Task: estimate the DFT (r2SCAN) result for Al₂OTe₂ (space group Imm2).
Answer: calculated band gap 2.78 eV

Task: estimate the DFT (r2SCAN) result for RuLaGe₃ (space group I4mm) (lattice fixed to that of LaFeGe₃).
Answer: calculated band gap 0.00 eV

Task: estimate the DFT (r2SCAN) result for GaNbF₃ (space group Pm3̄m).
Answer: calculated band gap 0.00 eV

Q: What does BEEF-vdW give for Fe₉Ge (space group C2/m) (ferromagnetic configuration)?
A: The calculated band gap is 0.00 eV.

Q: What does DFT-PBEsol give for K₃SiBr₇ (space group P4/mbm)?
A: The calculated band gap is 1.77 eV.

Q: What does HISS give for Al₃CuAg₂Mo₂ (space group P4mm)?
A: The calculated band gap is 0.00 eV.

Task: estimate the DFT (r2SCAN) result for Sn₂Hg₂STe₃ (space group Pmmm) (lattice fixed to that of Pb₂Sn₂STe₃).
Answer: calculated band gap 0.00 eV

Q: What does TASK give for VS₂ (vanadium disulfide) (space group R3m)?
A: The calculated band gap is 0.00 eV.

Task: estimate the hybrid DFT (HSE06) result for Ni₂Ir₄Ti₂B (space group I4/mmm).
Answer: calculated band gap 0.00 eV

Q: What does DFT (r2SCAN) give for Cr3Si-type triniobium aluminide (-1% axial strain in the [001] direction)?
A: The calculated band gap is 0.00 eV.
Experimentally, unstrained Nb3Al (Pm-3n) has a band gap of 0 eV (a metal, no gap).

Task: estimate the r2SCAN+D3(BJ) result for spinel magnesium orthogermanate (P = 2.5 GPa).
Answer: calculated band gap 4.22 eV
In experiments on Mg2GeO4 (spinel, Fd-3m), the optical gap is 5.1 eV (film, spectroscopic ellipsometry).

Q: What does revM11 give for Cd₃BeSe₂Te₂ (space group Pmm2)?
A: The calculated band gap is 5.81 eV.

Q: What does HISS give for Ga₃PBi₂ (space group P4/mmm) (lattice fixed to that of In₃PBi₂)?
A: The calculated band gap is 0.00 eV.

Task: estimate the hybrid DFT (HSE06) result for M-niobia (+2% [110] uniaxial strain, lateral dimensions fixed).
Answer: calculated band gap 3.23 eV
As measured, unstrained Nb2O5 (phase not stated) has a band gap of 3.4 eV (approximate).

Q: What does CAM-B3LYP give for Hg3SSe2 (space group P3m1) (-1% uniaxial strain along [0001])?
A: The calculated band gap is 2.26 eV.

Q: What does B3PW91 give for AlGa₄InP₆ (space group Pmm2) (+3% [001] uniaxial strain, lateral dimensions fixed)?
A: The calculated band gap is 2.57 eV.

Q: What does GW (G0W0 from r2SCAN) give for Bi₂CuLiO₂S₂ (space group P4̄m2)?
A: The calculated band gap is 1.34 eV.

Q: What does hybrid DFT (HSE06) give for NaIBr2 (space group R-3m)?
A: The calculated band gap is 2.35 eV.

Task: estimate the HSE06+D3(BJ) result for CH₃Br (space group P2₁/c).
Answer: calculated band gap 5.63 eV

Task: estimate the WC result for CsAuHgTe2 (space group Cmme).
Answer: calculated band gap 0.80 eV

Task: estimate the sX-LDA result for ordered Sn₀.₅Ge₀.₅Pb₅ (space group P3m1).
Answer: calculated band gap 0.00 eV

Q: What does PBEsol+DMFT give for Nb₂VCr₂N₅ (space group P1)?
A: The calculated band gap is 0.00 eV.

Task: estimate the DD-PBE0 result for C4H9NO3 (space group P212121).
Answer: calculated band gap 9.42 eV

Q: What does HSE06+D3(BJ) give for CSe₂ (carbon diselenide) (space group Pbcn) (P = 6 GPa)?
A: The calculated band gap is 1.25 eV.

Q: What does DSH give for pentaerythritol (C₅H₁₂O₄) (P = 8 GPa)?
A: The calculated band gap is 9.31 eV.

Task: estimate the hybrid DFT (HSE06) result for Os₄O₅ (space group Cmcm) (lattice fixed to that of Fe₄O₅).
Answer: calculated band gap 0.00 eV

Task: estimate the MN15-L result for CoAu3 (space group Pm-3m) (on the lattice of CoPt3).
Answer: calculated band gap 0.00 eV

Task: estimate the hybrid DFT (HSE06) result for ordered W₀.₅Mo₀.₅S₂ (space group Amm2).
Answer: calculated band gap 1.55 eV
Experiment gives W0.5Mo0.5S2 (alloy, P63/mmc) a band gap of 1.4 eV (photoluminescence at ambient conditions).

Q: What does HSE03 give for PtTaS₄ (space group P2/m) (P = 2 GPa)?
A: The calculated band gap is 0.00 eV.

Q: What does HISS give for Ga₄Co₄TaTi₃ (space group Pmm2)?
A: The calculated band gap is 0.00 eV.

Task: estimate the hybrid DFT (HSE06) result for Sc5HfN6 (space group C2/m).
Answer: calculated band gap 0.00 eV

Task: estimate the hybrid DFT (HSE06) result for Zr₄AsSe₅ (space group C2/m).
Answer: calculated band gap 0.00 eV